{"compound": "monoclinic InB5P6", "space_group": "#8", "method": "PET-OMat-S (machine-learned potential)", "ΘD (elastic) [K]": 672.7}
{"compound": "monoclinic Ga4AsSb2P", "space_group": "#6", "method": "PET-OMat-S (machine-learned potential)", "ΘD (elastic) [K]": 282.1}
{"compound": "tetragonal W2SiC", "space_group": "#123", "system": "on the lattice of Ta2SiC", "method": "DFT (r2SCAN)", "ΘD (elastic) [K]": 332.6}
{"compound": "cubic AuNi3", "space_group": "#221", "method": "DFT-PBEsol", "ΘD (elastic) [K]": 362.8}
{"compound": "hexagonal GaYO3", "space_group": "#194", "method": "DFT-PBEsol", "ΘD (elastic) [K]": 534.7}
{"compound": "orthorhombic NbScP2", "space_group": "#26", "method": "MACE-MPA-0 (machine-learned potential)", "ΘD (elastic) [K]": 433.4}
{"compound": "tetragonal Pt2Ti2GeSi", "space_group": "#115", "method": "PW91", "ΘD (elastic) [K]": 333.8}
{"compound": "CuAu-ordered In0.5Ga0.5P", "method": "DFT-PBEsol", "ΘD (elastic) [K]": 350.0}
{"compound": "monoclinic AlGa5N6", "space_group": "#8", "method": "SevenNet-l3i5 (machine-learned potential)", "ΘD (elastic) [K]": 616.2}
{"compound": "hexagonal-diamond germanium", "space_group": "#194", "system": "started as lonsdaleite", "experimental value": "Ge (cubic, Fd-3m): Debye temperature 366 K (300 K)", "method": "GFN1-xTB (tight binding)", "ΘD (elastic) [K]": 285.0}
{"compound": "rock-salt indium phosphide", "space_group": "#225", "experimental value": "InP (F-43m): Debye temperature 420 K", "method": "PBE+D4", "ΘD (elastic) [K]": 321.9}
{"compound": "tetragonal HfAl2SrO6", "space_group": "#123", "method": "DFT-PBE", "ΘD (elastic) [K]": 666.9}
{"compound": "Al6P2As3Sb", "space_group": "Cm", "method": "PET-OMAD-S (machine-learned potential)", "ΘD (elastic) [K]": 377.9}
{"compound": "tetragonal silver tetrachloroaluminate (AgAlCl4)", "space_group": "#112", "method": "DFT-PBE", "ΘD (elastic) [K]": 94.44}
{"compound": "ScInAl2N4", "space_group": "P3m1", "method": "DFT-PBEsol", "ΘD (elastic) [K]": 541.0}
{"compound": "tetragonal Be4CdSe5", "space_group": "#119", "method": "DFT-PBE", "ΘD (elastic) [K]": 356.9}
{"compound": "orthorhombic GaInSbAs", "space_group": "#25", "method": "DFT-PBE", "ΘD (elastic) [K]": 236.3}
{"compound": "tetragonal cadmium tin arsenide (CdSnAs2)", "space_group": "#115", "experimental value": "CdSnAs2 (chalcopyrite, I-42d): Debye temperature 228 K (ceramic, calorimetric, heat capacity)", "method": "PET-OMat-S (machine-learned potential)", "ΘD (elastic) [K]": 200.1}
{"compound": "rhombohedral Li3SI", "space_group": "#146", "method": "r²SCAN+D4", "ΘD (elastic) [K]": 294.3}
{"compound": "B2 ZnY", "experimental value": "Debye temperature 307 K (from the elastic constants, on a single crystal)", "method": "DFT-PBEsol", "ΘD (elastic) [K]": 290.3}
{"compound": "wurtzite GaAs", "space_group": "P63mc", "experimental value": "GaAs (zincblende, F-43m): Debye temperature 346 K (from elastic constants)", "method": "WC", "ΘD (elastic) [K]": 325.7}
{"compound": "WO3", "space_group": "Pm-3m", "experimental value": "WO3 (phase not stated): Debye temperature 380 K (1 to 55 K, calorimetric, heat capacity)", "method": "DFT (r2SCAN)", "ΘD (elastic) [K]": 610.4}
{"compound": "tetragonal ordered GaP0.8As0.2", "space_group": "#82", "method": "DFT (r2SCAN)", "ΘD (elastic) [K]": 428.2}
{"compound": "B2 CoFe", "space_group": "Pm-3m", "method": "DFT-PBE", "ΘD (elastic) [K]": 490.9}
{"compound": "orthorhombic ordered Sn0.375Si0.625", "space_group": "#25", "method": "DFT-PBEsol", "ΘD (elastic) [K]": 337.2}
{"compound": "hexagonal lead sulfide (PbS)", "space_group": "#194", "system": "started as NiAs type", "experimental value": "PbS (Fm-3m): Debye temperature 220 K (calorimetric, average over 20-260 K)", "method": "r²SCAN+rVV10", "ΘD (elastic) [K]": 214.2}
{"compound": "monoclinic BaNCOCl", "space_group": "#11", "method": "DFT-PBE", "ΘD (elastic) [K]": 249.4}
{"compound": "tetragonal PbNa", "space_group": "#123", "method": "DFT-PBE", "ΘD (elastic) [K]": 143.4}
{"compound": "trigonal AlInPSb", "space_group": "#156", "method": "DFT (r2SCAN)", "ΘD (elastic) [K]": 295.4}
{"compound": "rhombohedral CdSnF4", "space_group": "#166", "method": "DFT-PBEsol", "ΘD (elastic) [K]": 267.8}
{"compound": "monoclinic Ga2In2P3Sb", "space_group": "#8", "method": "SevenNet-l3i5 (machine-learned potential)", "ΘD (elastic) [K]": 285.7}
{"compound": "tetragonal CSi7", "space_group": "#115", "method": "DFT-PBEsol", "ΘD (elastic) [K]": 654.1}